| crystal | symmetry | case | functional | remark | highest phonon wavenumber at q = 0 (without LO–TO splitting) [cm-1] | experiment |
|---|---|---|---|---|---|---|
| Sc2Al3B3N8 | Pm | - | PET-OMat-S+D3(BJ) (machine-learned potential) | without LO-TO splitting | 1054 | - |
| ordered Cd0.5Zn0.5O | P-4m2 | - | SevenNet-0 (machine-learned potential) | without LO-TO splitting | 464 | - |
| ZnTlAlO4 | R3m | - | PBE | without LO-TO splitting | 631 | - |
| zinc-blende CdTe | F-43m | - | PBE+D3(BJ) | without LO-TO splitting | 147 | highest zone-centre phonon = 141 cm⁻¹ (Raman scattering) |
| ordered Na1.5Li1.5Bi | P3m1 | - | PBE | without LO-TO splitting | 292 | - |
| HgPb2Se3 | Immm | - | PET-OMat-S (machine-learned potential) | without LO-TO splitting | 132 | - |
| NbZrPb2O6 | R3m | - | MACE-MPA-0 (machine-learned potential) | without LO-TO splitting | 628 | - |
| Ti2CO2 | I4/mmm | - | r²SCAN+rVV10 | without LO-TO splitting | 750 | - |
| In2GaAlSe6 | P-6m2 | - | PBEsol | without LO-TO splitting | 353 | - |
| AlGa2As3 | Imm2 | -1% isotropic strain within the (001) plane | LDA | without LO-TO splitting | 371 | - |
| NiAs-type platinum monobismuthide | - | - | r2SCAN | without LO-TO splitting | 166 | - |
| silicon diselenide | P3121 | +1% biaxial strain in (0001), no Poisson relaxation | PBEsol | without LO-TO splitting | 428 | unstrained SiSe2 (bulk chain structure of edge-sharing tetrahedra, Ibam): highest zone-centre phonon = 515 cm⁻¹ (Raman) |
| PbMg | P4/mmm | +2.4% isotropic strain within the (001) plane | LDA | doubtful; without LO-TO splitting | 173 | - |
| InLi2La | Fm-3m | 1 GPa | PBEsol | without LO-TO splitting | 326 | - |
| Ga2SiTe | P3m1 | -1% isotropic strain within the (0001) plane | PET-OMat-S+D3(BJ) (machine-learned potential) | without LO-TO splitting | 382 | - |
| CdSnSSe | - | 2D sheet, biaxial strain ε∥ = -0.8% | LDA | without LO-TO splitting | 252 | - |